Simulation summary

lead selenide, (001) thin film, t ≈ 9 Å, outermost Pb atoms replaced with Ba by HSE06 hybrid DFT => theoretical band gap Eg 1.84 eV
trigonal NaLi2H3(10-10) (#164), thickness t = 10.5 Å by HSE06@PBE => theoretical band gap Eg 3.04 eV
FeB2 (Pnma), (100) surface, 11.9 Å film by r2SCAN meta-GGA => theoretical band gap Eg 0.00 eV
cubic cadmium selenide(110) (#225), thickness t = 16.0 Å by RPBE => theoretical band gap Eg 0.00 eV; vs lab value: bulk CdSe (phase not stated): band gap 1.74 eV (direct, approximate)
CsGaSe3 (P21/c), (010) surface, 19.2 Å film by DFT (PBEsol) => theoretical band gap Eg 1.76 eV; vs lab value: bulk CsGaSe3 (monoclinic, one-dimensional chains with diselenide units, P21/c): band gap 2.17 eV (powder, UV/vis diffuse reflectance)
monoclinic SnPtS4 (#12), free-standing 2D crystal, 1L by MS2 => theoretical band gap Eg 1.60 eV
Hf3Co2Ge3 (Cmcm), (001) surface, 6.6 Å film by DFT (PBEsol) => theoretical band gap Eg 0.00 eV
cubic Ni2GaAl (#225) by WC => theoretical band gap Eg 0.00 eV
cubic Sn3Si5 (#215) by HSE06 hybrid DFT => theoretical band gap Eg 1.01 eV
tetragonal K2Zn6O7(100) (#136), thickness t = 10.8 Å by PBE0@PBE => theoretical band gap Eg 3.51 eV
rhombohedral Sc2InAlO6 (#146) by DFT (PBE) => theoretical band gap Eg 3.87 eV
SnO (Pmn21), sheet, 2 layers by HSE06+D3(BJ)-ATM => theoretical band gap Eg 2.81 eV; vs lab value: SnO (P4/nmm): optical gap 4.2 eV (nanostructure, 1 layer, electron energy-loss onset)
hexagonal MgAl7 (#187) by DFT-LDA => theoretical band gap Eg 0.00 eV
trigonal Ga2CO(11-20) (#156), thickness t = 8.3 Å by DFT (PBE) => theoretical band gap Eg 0.00 eV
rhombohedral Pb2SSe(11-20) (#166), thickness t = 6.5 Å by optB88-vdW => theoretical band gap Eg 0.00 eV; vs lab value: bulk PbS0.5Se0.5 (alloy, Fm-3m): band gap 0.33 eV (300 K)
orthorhombic BaPbZr2O6 (#25) by WC => theoretical band gap Eg 3.30 eV
tetragonal BiCuSeO(100) (#129), thickness t = 3.9 Å by HSE06 hybrid DFT => theoretical band gap Eg 1.19 eV; vs lab value: BiCuSeO (P4/nmm): optical gap 0.8 eV (at room temperature, by diffuse reflectance, on a powder)
monoclinic TaNbCN(010) (#8), thickness t = 9.0 Å by r2SCAN meta-GGA => theoretical band gap Eg 0.00 eV
face-centered cubic platinum(001), thickness t = 15.9 Å by DFT (PBE) => theoretical band gap Eg 0.00 eV; vs lab value: bulk Pt (Fm-3m): band gap 0 eV (a metal, no gap)
trigonal LiGaSSe (#156) by DFT (PBE) => theoretical band gap Eg 0.86 eV
tetragonal Cd2ZnS2Se(100) (#119), thickness t = 8.1 Å by PBE0@PBE => theoretical band gap Eg 3.19 eV
2H-SiGe by HSE06@PBE => theoretical band gap Eg 0.97 eV; vs lab value: Si0.5Ge0.5 (alloy, amorphous): optical gap 1.45 eV (film, hydrogenated a-Si,Ge:H, about 50 at.% Ge, glow discharge, Tauc plot)
tetragonal HfZr2N3(110) (#139), thickness t = 4.6 Å by DFT-LDA => theoretical band gap Eg 0.00 eV
hexagonal SiSbAsO7 (#173) by DFT (PBEsol) => theoretical band gap Eg 1.90 eV